GdRu2Si2 (I4/mmm): theory against experiment

Net moment. Calculations give 1.42 μB/atom with DFT (PBEsol), 1.442 μB/atom with DFT (r2SCAN), 1.442 μB/atom with HISS, 1.436 μB/atom with LDA+U, 1.414 μB/atom with DFT-LDA, 1.44 μB/atom with PBEsol+U, 1.427 μB/atom with PBEsol+U+SOC, 1.442 μB/atom with r2SCAN+rVV10 and 1.44 μB/atom with hybrid DFT (HSE06). Experiment gives 1.4 μB (saturation moment per atom, ThCr2Si2-type tetragonal, forced ferromagnetic, single crystal, 5 K, magnetization).

Lattice constant a. Calculations give 4.188 Å with DFT (PBE) and 4.145 Å with DFT (PBEsol). Measurements give 4.165 Å (tetragonal ThCr2Si2-type, 300 K, neutron powder diffraction).

Lattice constant c. Calculations give 9.561 Å with DFT (PBEsol) and 9.658 Å with DFT (PBE). In the lab it is 9.613 Å (tetragonal ThCr2Si2-type, 300 K, neutron powder diffraction).